Calculated properties

Mn in Fmmm
functional: LDA (VWN)
DOS within ~0.4 eV of EF: 1.849 states/eV per atom
maximum local spin moment: 1.123 Bohr magnetons
measured: Mn (I-43m): ordered moment 0.6 μB (for Mn)

HfMoN2 in P-6, +3% [0001] uniaxial strain
functional: DFT-PBE
DOS within ~0.4 eV of EF: 0.210 states/eV per atom
strain energy: 15.39 meV atom⁻¹
uniaxial stress σ (positive in tension): 13.65 GPa

PbGa2ZrO6 in R32
functional: DFT-PBEsol
atomic volume: 11.3 A^3/atom

ordered MgS0.25Se0.25Te0.5 in I4/mmm
functional: PET-OMAD-S (machine-learned potential)
formation energy: -1.05 eV atom⁻¹

NiAs-type manganese antimonide, ferromagnetic order
functional: DFT-PBEsol
calculated band gap: 0.00 eV

BaZnOSe in Pm, under biaxial strain of -1.5% in the (001) plane
functional: DFT-PBE
remark: doubtful
direction-averaged hole mass mh (harmonic mean): 0.605 m_0

NaLaZr2O6 in P4/mmm
functional: DFT-r2SCAN
remark: doubtful
me*: 0.62 m_0

GeSi3C3Sn in P3m1, at 4.5 GPa
functional: rev-vdW-DF2
DOS within ~0.2 eV of EF: 0.229 states/eV per atom

ordered Sc0.5Al0.5N in P4/mmm
functional: DFT-PBE
D_calc: 4.086 g cm⁻³
mean nearest-neighbour (NN) spacing: 2.162 Å
unit cell dimension a: 3.058 Å
unit cell dimension c: 4.343 Å
average Al-site bond length (6 nearest neighbors): 2.165 Å

ordered ZnSe0.5Te0.5 in R3m
functional: DFT-r2SCAN
bulk elastic modulus: 56 GPa

ordered Mg0.5Cd0.25Zn0.25S in I-42m, +2.4% biaxial strain parallel to (001), zero out-of-plane strain
functional: PET-MAD-S 1.6 (machine-learned potential)
strain energy: 10.46 meV atom⁻¹
mean in-plane normal stress in the tension-positive convention: 2.950 GPa

ordered Sn0.2Si0.8 in Cm, under biaxial strain of +0.5% in the (010) plane
functional: MACE-MPA-0 (machine-learned potential)
strain energy: 0.509 meV atom⁻¹
mean in-plane normal stress in the tension-positive convention: 0.714 GPa

AlB2-type scandium diboride in P6/mmm, -0.5% [1-100] uniaxial strain
functional: MACE-MPA-0 (machine-learned potential)
strain energy: 0.359 meV atom⁻¹
uniaxial stress σ (positive in tension): -2.292 GPa

GdCo3B2 in P6/mmm
functional: LDA (VWN)
DOS within ~0.2 eV of EF: 0.558 states/eV per atom
spin polarization P close to the Fermi level: -1.99 %
maximum local spin moment: 6.902 Bohr magnetons

MoReS2Te2, ultrathin sheet
functional: DFT-PBE
DOS within ~0.2 eV of EF: 0.481 states/eV per atom

ordered W0.5Mo0.5SSe in P3m1
functional: DFT (LDA)
calculated band gap: 0.55 eV
measured: W0.5Mo0.5SSe (alloy, P63/mmc): optical gap 1.74 eV (nanostructure, UV-Vis absorbance)